With DFT-HSE06, we obtain for a (111)-oriented Ni1 Rh3 surface [Pm-3m] (film 10.7 angstroms in thickness) a calculated band gap Eg of 0.0 eV.
Calculations on a (100)-oriented Au1 Zn5 surface [P21/m] (film 7.7 angstroms in thickness) with DFT-HSE06 yield a calculated band gap Eg of 0.0 eV.
Calculations on CrIr5 [Amm2] with DFT-r2SCAN yield a crystal density of 20.26 g/cm3, a mean nearest-neighbor separation of 2.652 Å, a lattice constant a of 4.324 Å, a b-axis lattice constant of 2.719 Å, a lattice parameter c of 14.13 Å and a mean interatomic distance between iridium and its 12 nearest neighbouring atoms of 2.701 Å.
With DFT-HSE06, we obtain for silver-site cadmium (Cd_Ag) in Ag1 Cs1 S3 Te1 [P21/c] (1 in every 4 substituted) a calculated electronic gap between occupied and empty levels of 0.000 eV and a largest on-site spin moment of 0.074 μB.
Calculations on a two-dimensional structure of In2 S1 Te1 with sX-LDA yield a calculated widest band gap in the vicinity of the Fermi level of 1.274 eV and a calculated electronic gap between occupied and empty levels of 1.274 eV.
Calculations on Cs6 F2 O8 S1 Te1 [F-43m] with DFT-r2SCAN yield a volume of 25 Å³/atom.
With DFT-r2SCAN, we obtain for a neutral As vacancy (site 3 of 4) in InAl5P2As4 [P1] (24-atom cell, from the pure elements) a formation enthalpy of 3.9 eV.
Calculations on Y substituting for La (12-fold site) in La4O [R-3m] (1 in 28) with SOGGA yield a density of electronic states g(E) within roughly 0.4 eV on either side of the Fermi level of 1.033 states/eV per atom.
Calculations on a neutral strontium self-interstitial (Sr_i) in Mg2 N1 Sr6 [Fm-3m] (36-atom supercell, elemental reference states) with DFT-PBEsol yield a formation enthalpy of 2.0 eV.
With DFT-PBEsol, we obtain for a (010)-oriented Ge1 Sn1 Te3 surface [Ima2] (film 12.6 angstroms in thickness) a surface energy γ of 0.2 J m⁻².
Calculations on Zr8C3N2 [C2/m] with DFT-r2SCAN yield a lattice constant a of 11.43 Å, a b-axis lattice constant of 6.596 Å, a lattice parameter c of 5.747 Å, a crystal density of 6.474 g/cm3, a mean nearest-neighbor separation of 2.270 Å and an interaxial angle β in the conventional cell of 110.0 deg.
Calculations on TiW2Al9 [Fmmm] with PET-OMAD-S (machine-learned potential) yield a ΔEf of -0.2 eV/atom.
Calculations on Ba1 Ca4 Se3 Te2 [Cm] with DFT-HSE06 yield a mixing energy relative to BaCa4Te5 and BaCa4Se5 in the C2/m structure of 21.75 meV per atom.
With r2SCAN+D3(BJ)-ATM, we obtain for a (010)-oriented Fr2 I5 Tl3 surface [C2/m] (film 5.1 angstroms in thickness) an electron affinity of 1.7 eV.
With DFT-r2SCAN, we obtain for a (001)-oriented Ni1 Y1 Zn3 surface [P21/m] (film 13.0 angstroms in thickness) an E_vac − EF of 3.4 eV.
Calculations on a (110)-oriented Se3 Ta2 surface [P21/m] (film 11.9 angstroms in thickness) with DFT-PBEsol yield a surface energy γ of 1.4 J m⁻².
Calculations on Ge1 Si15 [R3] with DFT (LDA) (remark: doubtful) yield a density of electronic states g(E) within roughly 0.4 eV on either side of the Fermi level of 0.170 states/eV per atom.
With DFT-r2SCAN, we obtain for a neutral zirconium vacancy (V_Zr) in Ag2 K2 S4 Zr1 [C2] (simulation box of 36 atoms) (remark: doubtful: the moment doesn't fit the electron count, so bands are partly filled on this k-mesh) a calculated widest band gap in the vicinity of the Fermi level of 1.791 eV and a calculated electronic gap between occupied and empty levels of 0.000 eV.
With DFT-r2SCAN, we obtain for Cd1 Mg2 Se4 Te1 Zn2 [Cm] (remark: doubtful: it includes the strain energy of another functional's geometry) a ΔEf of -1.0 eV/atom.
Calculations on As2 Cu1 Mg2 O8 [P-1] with SevenNet-l3i5 (machine-learned potential) yield a volume of 13 Å³/atom.
Calculations on a (110)-oriented Cr1 Rh1 surface [P4/mmm] (film 5.5 angstroms in thickness) with HISS yield a net magnetization of 2.1 μB per atom.
With r2SCAN+D4, we obtain for Bi5 S7 Sb1 Te2 [Cm] (remark: doubtful: it includes the strain energy of another functional's geometry) a ΔEf of -0.4 eV/atom.
Calculations on indium-site tin (Sn_In) in In1 K2 O4 Tl1 [P2/m] (1 in every 4 substituted) with TM (remark: doubtful: it includes the strain energy of another functional's geometry) yield a substitution energy of -0.1 eV.
With DFT-r2SCAN, we obtain for Bi substituting for As in Cu3AsSSe3 [Cm] (1 in 4) a substitution energy of -0.1 eV.
With HSE12, we obtain for a (110)-oriented Bi2 Ge2 O7 surface [C2/m] (film 5.7 angstroms in thickness) a calculated band gap Eg of 4.3 eV.
Calculations on a (100)-oriented Cu2 Mg1 Se4 Si1 surface [I-42m] (film 8.5 angstroms in thickness) with GAM (remark: doubtful: the cells may differ in a second way, such as a distortion that only some of them made, so their differences needn't come from the stated change) yield an electron affinity of 4.5 eV.
Calculations on Te2 Ti1 [R-3m] with rVV10 yield a volume of 29 Å³/atom. Measurements on Te2 Ti1 (P-3m1) find a volume of 26.76 Å³/atom (diffraction).
With r2SCAN+D3(BJ), we obtain for aluminum-site zinc (Zn_Al) (7-fold site) in Al7 La3 Mg2 [R-3m] (1 in every 28 substituted) a substitution energy of 0.0 eV.
Calculations on In substituting for Zn in SrPtZn [P63/mmc] (1 in 8) with DFT-PBEsol yield a substitution energy of 0.1 eV.
With DFT-r2SCAN, we obtain for B1 Ta1 [Fm-3m] a volume of 12 Å³/atom. In the lab, B1 Ta1 (Cmcm) shows a volume of 11.21 Å³/atom (diffraction).
With DFT-PBEsol, we obtain for a neutral palladium vacancy (V_Pd) in Ga3 Pd2 Rh1 Sc3 [P-62m] (simulation box of 27 atoms) a density of electronic states g(E) within roughly 0.4 eV on either side of the Fermi level of 0.637 states/eV per atom.
Calculations on a (10-11)-oriented Se3 Ti2 surface [R-3c] (film 7.8 angstroms in thickness) with DFT-PBEsol yield an electron affinity of 4.7 eV.